Simulation summary

| Crystal | Symmetry | System | expt. | Functional | Remark | Theoretical band gap [eV] |
|---|---|---|---|---|---|---|
| Zr2HfN3 | Immm | - | - | optB88-vdW | - | 0.00 |
| SbPF10 | P-1 | - | - | PBE0@PBE | - | 7.32 |
| hafnium(IV) silicate (HfSiO4) | Cmmm | under 6 GPa pressure | HfSiO4 (amorphous) at ambient pressure: band gap = 6.0 eV | GW (G0W0@PBE) | - | 3.80 |
| lunar caustic (AgNO3) | R3m | - | - | GW (G0W0@PBE) | - | 4.00 |
| HfZr2NbN4 | R3m | - | - | DFT (PBEsol) | - | 0.00 |
| ordered CuSn0.5Si0.5O2 | Cm | - | - | LDA+U | - | 0.00 |
| ordered In0.25Ga0.25Al0.5As0.5Sb0.5 | Pm | (001) biaxial strain, ε∥ = +2.4%, ε⊥ = 0 | - | r²SCAN+rVV10 | - | 0.00 |
| aluminum orthotantalate (AlTaO4) | P-4m2 | - | - | GW (G0W0@PBE) | - | 4.69 |
| B2 caesium chloride | - | under biaxial strain of +1% in the (111) plane | unstrained CsCl (Pm-3m): band gap = 8.3 eV | PBE0@PBE | - | 7.43 |
| zinc-blende gallium monophosphide | F-43m | - | band gap = 2.24 eV (sphalerite, 298 K) | GW (G0W0@PBE) | - | 2.06 |
| ordered Sn0.5Ge0.25Si0.25 | C2/m | - | - | HSE06 hybrid DFT | - | 0.15 |
| barium zinc fluoride (BaZnF4) | Cmc2_1 | +1% strain applied along the [100] axis | - | r2SCAN meta-GGA | - | 5.40 |
| CaMn2Pb2 | I4/mmm | - | - | vdW-DF2 | not the ground state | 0.00 |
| copper indium ditelluride (CuInTe2) | - | atomically thin sheet | - | SCAN | - | 0.95 |
| 2H-AgGaO2 | P63/mmc | - | AgGaO2 (α, R-3m): band gap = 2.4 eV | r2SCAN meta-GGA | - | 1.00 |
| Sc5Ga2N7 | C2/m | same cell size and shape as Sc5In2N7 | - | DFT (PBE) | - | 0.58 |